Compound	Symmetry	System	Functional	Remark	Result	experiment
Na3Sc3Zr2O6N2	R-3m, No. 166	-	r2SCAN+rVV10	-	lowest of the three principal plasma energies 0.04 eV; intermediate-to-maximum principal plasma frequency ratio 1; integrated solar absorptance A_sol of an optically flat surface 58 %; T_vis (daylight, 10 nm thick film) 81 %; localized surface plasmon resonance quality factor −ε_1/ε_2 at 633 nm 0.00; reflectance (633 nm) 10 %	-
MgGa2SiAs4	P2221, No. 17	(120)-oriented surface	r2SCAN+rVV10	-	surface energy γ 0.79 J/m²	-
lead sulfide	P4/ncc, No. 130	-	optB86b-vdW	-	magnetization M 0.00 μB per atom	-
SrHgSiS4	Pnn2, No. 34	-	r2SCAN+rVV10	-	static k value 14.4	-
Sr3Al2Ge2	Immm	-	r²SCAN	-	magnetization M 0.00 μB per atom	-
silver metavanadate	Pm, No. 6	-	r2SCAN+U	-	V/N 12.4 A^3/atom	AgVO3 (C2/c): volume 14.08 Å³/atom (diffraction)
LiMg6AlO8	Fm-3m, No. 225	-	r2SCAN+rVV10	-	magnetization M 0.00 μB per atom	-
YFeB4	Pbam, No. 55	-	r²SCAN	the magnetic order is undecided	magnetization M 0.00 μB per atom	-
CuAuO2	P21/c, No. 14	temperature: 300	derived from AMSET without the carriers' screening of phonons (r2SCAN's bands fitted to HSE06's, with spin-orbit coupling), and from the phonons' Boltzmann equation (r2SCAN+U)	-	maximum p-type thermoelectric figure of merit at 600 K (κ_L scaled from 300 K) 0.15	-
Hg3HfTe2Br6	P-3m1, No. 164	-	HSE	-	calculated E_g (direct) 3.53 eV	-
Pb2GeTa4O13	P21, No. 4	(101)-oriented surface	r²SCAN	-	ionisation energy 6.13 eV	-
Sr2CaTi3Pd6Sb6	P-3m1	(01-13) surface	r²SCAN	-	surface energy γ 0.93 J/m²	-
Co2Mn5O8	P21, No. 4	temperature: 300	Boltzmann equation in r2SCAN+U	without scattering by spins	mean phonon thermal conductivity κ_ph at 300 K calculated using r2SCAN with a Hubbard U correction 2.50 W/(m K); lattice thermal conductivity along the least conductive direction at 300 K (BTE, r2SCAN+U) 1.80 W/(m K); lattice thermal conductivity anisotropy κ_max/κ_min at 300 K (r2SCAN+U, BTE) 1.68	-
beryllium oxide	Pnma, No. 62	(001)-oriented surface	r2SCAN+rVV10	-	surface energy γ 1.30 J/m²	-
MgZr2N3	Immm, No. 71	spin-orbit: if heavy	r²SCAN	-	electrical resistivity of a square nanowire 8 nm wide at 300 K (r2SCAN, with any SOC correction) 32.4 μΩ-cm	-
ZnThN2	R-3m, No. 166	-	HSE	-	calculated E_g (direct) 3.12 eV; volumetric mass density 7.44 g/cm3; energy relative to competing phases -7 meV atom⁻¹	-